Computed values

## PdAg2S in Cmcm
r²SCAN results
net magnetization: 0.0 μB per atom

## Rb3Cu3As2 in No. 166
HSE results
theoretical band gap: 2.1 eV

## GdYb4O4 in I4/m
r²SCAN results
theoretical band gap: 0.0 eV

## LuPd in No. 62, non-spin-polarized
r²SCAN results
bulk elastic modulus: 99 GPa

## RbBa2I5 in Cmcm
GGA-PBE results
atomic volume: 64 Å3/atom

## KSbB2O6 in No. 9
HSE results
theoretical band gap: 5.0 eV

## Cs3Ag3P2 in No. 63
r²SCAN results
density: 5.01 g cm⁻³
energy above the lowest-energy combination of other phases: 26 meV atom⁻¹
cohesive energy: 2.56 eV per atom

## TiMnP in No. 62
GGA-PBE results
E_f: -1.0 eV per atom

## cobalt(II) orthosilicate (Co2SiO4) in No. 31
r2SCAN+U results
atomic volume: 13 Å3/atom
lab value: Co2SiO4 (Pnma): volume 10.56 Å³/atom (300 K, diffraction)

## Ag2ZnSe2 in No. 4
r2SCAN+rVV10 results
E_f: -0.4 eV per atom

## Ca2CoNiGe4 in P21/m
r²SCAN results
atomic volume: 18 Å3/atom

## LaAgZn3 in No. 63
r²SCAN results
net magnetization: 0.0 μB per atom